Calculated properties

Crystal  Symmetry  Method  Result  observed
orthorhombic YNiGeSi  Cmcm, No. 63  r2SCAN  mean atomic volume 16.8 A^3/atom  -
NaGeSbO5  C2/c  r2SCAN  4s-projected electron count per Ge site in the occupied bands 0.5; occupied Ge 4s band center relative to the valence band maximum -7.19 eV; 4p-projected electron count per Ge site in the occupied bands 1.0; occupied Ge 4p band center relative to the valence band maximum -3.98 eV; 5s-projected electron count per Sb site in the occupied bands 0.7; occupied Sb 5s band center relative to the valence band maximum -8.23 eV  -
orthorhombic BaLaAuTe₂S  Cmcm, No. 63  r2SCAN+rVV10  calculated min. direct gap (incl. SOC) 1.23 eV  -
monoclinic CaTiF₅  P2₁/c, No. 14  r2SCAN+U  c-axis hole effective mass 7.0 m₀  -
trigonal FrNaAg₂Po₂  P3̄m1, No. 164  r2SCAN+rVV10  nearest-neighbour Ag–Po distance 2.93 Å; nearest-neighbour Na–Ag distance 3.13 Å; nearest-neighbour Fr–Po distance 3.95 Å  -
orthorhombic Hf₂TiPd₃  Cmmm, No. 65  r2SCAN  log-log slope of magnetic moment versus volume 0.99; bulk modulus 145 GPa  -
orthorhombic Na₅AsS₄Cl₂  Amm2, No. 38  r2SCAN+rVV10  heat of formation -1.29 eV/atom  -
YMgAg4Al2  R-3m  r2SCAN  mean atomic volume 18.6 A^3/atom  -
rhombohedral Ba₂CdB₆O₁₂  R3̄, No. 148  GW (G0W0 from r2SCAN)  calculated band gap 7.37 eV  band gap = 4.59 eV (powder, UV-vis-NIR diffuse reflectance)
orthorhombic ordered K₀.₅Li₀.₅CeSe₂  Cmcm, No. 63  r2SCAN+rVV10  mean atomic volume 28.6 A^3/atom  -
monoclinic KH₇C₃O₃  C2/m, No. 12  r2SCAN+rVV10  3p-projected electron count per K site in the occupied bands 6.0; occupied K 3p band center relative to the valence band maximum -11.87 eV; 1s-projected electron count per H site in the occupied bands 0.6; occupied H 1s band center relative to the valence band maximum -5.43 eV; 2p-projected electron count per C site in the occupied bands 2.6; occupied C 2p band center relative to the valence band maximum -5.54 eV  -
tetragonal SrLaCu₂AmO₆  I4mm, No. 107  r2SCAN  magnetic moment 0.00 μ_B/atom  -